At the PBEsol level, Sn₄HgPbS₂Te₄ (Cm) (remark: doubtful) shows a calculated bandgap energy of 0.18 eV. According to WC, BaMgAg (P4/nmm) has a calculated bandgap energy of 0.00 eV. At the Hartree-Fock level, AlAsO₄ (Cmmm) shows a calculated bandgap energy of 13.09 eV. At the LDA level, SrMnSn (P4/nmm) (remark: doubtful: the gap is so narrow that the bands may be crossed or inverted) shows a calculated bandgap energy of 0.04 eV. At the HSE06 level, InTaO4 (C2/m) (+1.5% uniaxial strain along [010], other dimensions held) shows a calculated bandgap energy of 5.08 eV. According to WC, Ta7Mo (Cmmm) (-0.8% biaxial strain in the (010) plane) has a calculated bandgap energy of 0.00 eV. At the HSE06 level, Al₅P₂AsSb₂ (R3m) ((0001) biaxial strain, ε = -1%) shows a calculated bandgap energy of 0.83 eV. At the r2SCAN level, Ca₂AlN₄ (I4/mmm) shows a calculated bandgap energy of 0.00 eV. According to HSE06, ordered Sr₀.₅Ba₀.₅Br (R-3m) has a calculated bandgap energy of 0.00 eV. According to PBEsol, Ta₂VCo₂Cu (C2/m) has a calculated bandgap energy of 0.00 eV. According to PBEsol+SOC, MgLaAg₂Al (I-4m2) has a calculated bandgap energy of 0.00 eV. At the r2SCAN level, CoPdAg₂In (P3m1) (under biaxial strain of +2.4% in the (0001) plane, other dimensions fixed) shows a calculated bandgap energy of 0.00 eV. At the HSE06 level, MgCd3SeTe3 (P3m1) shows a calculated bandgap energy of 1.41 eV. At the r²SCAN+rVV10 level, Co2MnNiB2 (Fmm2) (+1.5% shear strain between [001] and [100]) shows a calculated bandgap energy of 0.00 eV. According to RS-DDH, ScAl2BN4 (Pm) has a calculated bandgap energy of 4.70 eV. At the HSE06 level, WOF₃ (Cmcm) shows a calculated bandgap energy of 0.00 eV. At the r²SCAN+D3(BJ) level, ordered MgBr₀.₅I₁.₅ (Pm) (-1.5% uniaxial deformation along [010]) shows a calculated bandgap energy of 4.10 eV. According to HLE17, BaNb₂O₆ (C2/m) has a calculated bandgap energy of 3.76 eV. Experimentally, BaNb2O6 (C2221) has a band gap of 3.84 eV (powder, diffuse reflectance). According to DD-r²SCANH, Cs3TaS2Se2 (Fmm2) has a calculated bandgap energy of 4.58 eV. According to HSE03, PbCd5Se6 (C2/m) (on the lattice of PbSn5Se6) (remark: doubtful: a control may not isolate what it is meant to, or may not be quite as described) has a calculated bandgap energy of 1.15 eV. According to GW (G0W0@r²SCAN), MgCd₂ZnSe₄ (Pm) (P = 0.5 GPa) has a calculated bandgap energy of 2.34 eV. According to HSE06, Zr3S4Se2 (P3m1) has a calculated bandgap energy of 1.27 eV. At the HSE06 level, Lu₃TaO₇ (C222₁) (constrained to the La₃TaO₇ lattice) shows a calculated bandgap energy of 4.99 eV. According to LDA, Ti₃Ir₂CuGaAl₂ (Amm2) has a calculated bandgap energy of 0.00 eV. At the HSE06 level, SnGe₆C (P3m1) shows a calculated bandgap energy of 0.00 eV. According to GW (G0W0@r²SCAN), CaMg₇Se₈ (F-43m) has a calculated bandgap energy of 4.27 eV. At the HISS level, ZrAu₂Al (Fm-3m) shows a calculated bandgap energy of 0.00 eV. According to AM05, SrLaZnIn (F-43m) (constrained to the CaLaZnIn lattice) has a calculated bandgap energy of 0.00 eV. According to r²SCAN+SOC, Ca₃Sn₂PbTe₆ (C2/m) (under biaxial strain of +1% in the (001) plane, other dimensions fixed) has a calculated bandgap energy of 0.16 eV. At the TASK level, Y₃Sc₂GaN₆ (P3m1) shows a calculated bandgap energy of 1.14 eV. According to HSE06+D3(BJ), 2H-SnS₂ (-3% uniaxial deformation along [1-100]) has a calculated bandgap energy of 2.09 eV. Experiment gives unstrained SnS2 (P-3m1) a band gap of 2.17 eV. According to HSE06, CoPt₂Ni (P2/m) ((001) biaxial strain, ε = +2.4%) has a calculated bandgap energy of 0.00 eV.